formula	symmetry	case	experiment	method	remark	result
Ta	Im-3m, #229	-	-	DFT (PBEsol)	-	density of electronic states g(E) within roughly 0.2 eV on either side of the Fermi level 1.302 states/eV per atom; Fermi velocity averaged over the Fermi surface 6.134 10⁵ m/s
CdSiN2	P-6m2	-	-	revTPSS	-	density of electronic states g(E) within roughly 0.2 eV on either side of the Fermi level 0.456 states/eV per atom; Fermi velocity averaged over the Fermi surface 4.104 10⁵ m/s
PbSiGe2	Pmm2, #25	uniaxial strain ε = +1.5% along [100]	-	LAK	doubtful	density of electronic states g(E) within roughly 0.2 eV on either side of the Fermi level 0.042 states/eV per atom
hcp Re	-	-	melting point 3170 °C, or 3443 K (hcp)	DFT (PBEsol)	-	density of electronic states g(E) within roughly 0.2 eV on either side of the Fermi level 0.785 states/eV per atom; m.p. 3150 K
NiAs-type PtBi	P63/mmc	-	-	DFT (LDA)	doubtful	density of electronic states g(E) within roughly 0.2 eV on either side of the Fermi level 0.479 states/eV per atom
BP	P-6m2, #187	-	-	DFT (PBE)	-	density of electronic states g(E) within roughly 0.2 eV on either side of the Fermi level 0.300 states/eV per atom; Fermi velocity averaged over the Fermi surface 15.00 10⁵ m/s
HfTaC2	P4/mmm, #123	constrained to the TiTaC2 lattice	-	DFT (PBEsol)	-	density of electronic states g(E) within roughly 0.2 eV on either side of the Fermi level 0.249 states/eV per atom; Fermi velocity averaged over the Fermi surface 8.314 10⁵ m/s
PtTl4	Im-3m	at 1 GPa	-	LAK	-	density of electronic states g(E) within roughly 0.2 eV on either side of the Fermi level 0.609 states/eV per atom
Au	Fm-3m, #225	-	shear modulus 27.6 GPa (fcc, 293 K), Young's modulus 79 GPa, C11 186 GPa (fcc, single crystal, 298 K), C12 163.8 GPa (single crystal)	DFT (PBE)	-	density of electronic states g(E) within roughly 0.2 eV on either side of the Fermi level 0.292 states/eV per atom; Fermi velocity averaged over the Fermi surface 13.28 10⁵ m/s; Hill-averaged shear modulus GH 18.31 GPa; Young's modulus (Voigt–Reuss–Hill average) 52.64 GPa; elastic constant C11 154.5 GPa; elastic constant C12 133.0 GPa
δ-TaN	Fm-3m	-	-	DFT (r2SCAN)	-	density of electronic states g(E) within roughly 0.2 eV on either side of the Fermi level 0.397 states/eV per atom
MoMn5Ir2	Amm2, #38	-1.6% isotropic strain within the (010) plane	-	DFT (PBE)	-	density of electronic states g(E) within roughly 0.2 eV on either side of the Fermi level 1.151 states/eV per atom
BaRu2P2	I4/mmm, #139	constrained to the BaFe2P2 lattice	-	DFT (PBEsol)	-	density of electronic states g(E) within roughly 0.2 eV on either side of the Fermi level 0.425 states/eV per atom; orientationally averaged unscreened plasma frequency 3.770 eV; in-plane Drude plasma frequency 4.334 eV; c-axis unscreened plasma energy 2.249 eV; directionally averaged resistivity–mean free path product 17.32 10⁻¹⁶ Ω m²; resistivity–mean free path product in the basal plane 13.27 10⁻¹⁶ Ω m²
PbMgS2	P-6m2	on the lattice of PbCdS2	-	rev-vdW-DF2	-	density of electronic states g(E) within roughly 0.2 eV on either side of the Fermi level 0.267 states/eV per atom
TaNbVN3	P3m1, #156	uniaxial strain ε = -1% along [1-100]	-	PW91	-	density of electronic states g(E) within roughly 0.2 eV on either side of the Fermi level 0.108 states/eV per atom
WC-type NbN	-	-	-	DFT (PBE)	-	density of electronic states g(E) within roughly 0.2 eV on either side of the Fermi level 0.118 states/eV per atom
Zr2InB	P6_3/mmc, #194	shear strain of +4.5% between the [11-20] and [1-100] directions	-	PBEsol+SOC	-	density of electronic states g(E) within roughly 0.2 eV on either side of the Fermi level 0.725 states/eV per atom
Cu2PdSn	F-43m	on the lattice of Cu2NiSn	-	DFT (PBE)	-	density of electronic states g(E) within roughly 0.2 eV on either side of the Fermi level 0.295 states/eV per atom; Fermi velocity averaged over the Fermi surface 11.05 10⁵ m/s
YNiC2	Amm2, #38	-	-	DFT (PBEsol)	-	density of electronic states g(E) within roughly 0.2 eV on either side of the Fermi level 0.322 states/eV per atom; Fermi velocity averaged over the Fermi surface 3.527 10⁵ m/s
PtPdNi2	C2/m	+2% uniaxial strain along [100]	-	WC	-	density of electronic states g(E) within roughly 0.2 eV on either side of the Fermi level 1.511 states/eV per atom; Fermi velocity averaged over the Fermi surface 2.614 10⁵ m/s; spin polarization around the Fermi energy -70.89 %; maximum atom-resolved spin moment 0.832 μ_B
PbWSe4	P2/m	-	-	r2SCAN+rVV10	-	density of electronic states g(E) within roughly 0.2 eV on either side of the Fermi level 0.323 states/eV per atom
NiWSi4	F222, #22	-	-	DFT (PBE)	-	density of electronic states g(E) within roughly 0.2 eV on either side of the Fermi level 0.686 states/eV per atom
PtNiGeSi	P4mm, #99	-	-	DFT (r2SCAN)	doubtful	density of electronic states g(E) within roughly 0.2 eV on either side of the Fermi level 0.205 states/eV per atom
PdNi3	P4/mmm, #123	-	-	DFT (r2SCAN)	-	density of electronic states g(E) within roughly 0.2 eV on either side of the Fermi level 1.343 states/eV per atom; spin polarization around the Fermi energy -75.41 %; maximum atom-resolved spin moment 0.919 μ_B
WSnTe4	P3m1, #156	-	-	vdW-DF-cx	-	density of electronic states g(E) within roughly 0.2 eV on either side of the Fermi level 0.574 states/eV per atom
NaSrTa2O6	Cmmm, #65	+2% isotropic strain within the (001) plane	-	DFT (LDA)	-	density of electronic states g(E) within roughly 0.2 eV on either side of the Fermi level 0.167 states/eV per atom; energy relative to the unstrained structure 8.246 meV per atom; average of the two in-plane principal stresses (tension taken as positive) 5.785 GPa
Ta2TiN3	P-6, #174	constrained to the Ta2VN3 lattice	-	DFT (PBEsol)	-	density of electronic states g(E) within roughly 0.2 eV on either side of the Fermi level 0.239 states/eV per atom
AuNi2	Immm, #71	-	-	r2SCAN+rVV10	-	density of electronic states g(E) within roughly 0.2 eV on either side of the Fermi level 1.196 states/eV per atom; Fermi velocity averaged over the Fermi surface 2.830 10⁵ m/s; spin polarization around the Fermi energy -74.15 %; maximum atom-resolved spin moment 0.671 μ_B
CeLaZn4	Imm2, #44	+0.75% isotropic strain within the (001) plane	-	DFT (PBEsol)	doubtful	density of electronic states g(E) within roughly 0.2 eV on either side of the Fermi level 1.540 states/eV per atom; spin polarization around the Fermi energy 33.34 %
C11b Cr2Al	I4/mmm, #139	uniaxial strain ε = +2% along [110]	-	LDA (VWN)	-	density of electronic states g(E) within roughly 0.2 eV on either side of the Fermi level 0.886 states/eV per atom; Fermi velocity averaged over the Fermi surface 2.607 10⁵ m/s
TiNb2CN2	P3m1	-	-	DFT (PBEsol)	-	density of electronic states g(E) within roughly 0.2 eV on either side of the Fermi level 0.429 states/eV per atom; Hill-averaged shear modulus GH 165.1 GPa; Young's modulus (Voigt–Reuss–Hill average) 420.8 GPa; elastic constant C11 522.9 GPa; elastic constant C12 167.8 GPa; elastic constant C13 240.7 GPa
TaZrSi2	Pmc2_1, #26	constrained to the HfZrSi2 lattice	-	DFT (PBE)	-	density of electronic states g(E) within roughly 0.2 eV on either side of the Fermi level 0.474 states/eV per atom
Hf4Tl3	P6/mmm, #191	-	-	revPBE	-	density of electronic states g(E) within roughly 0.2 eV on either side of the Fermi level 0.283 states/eV per atom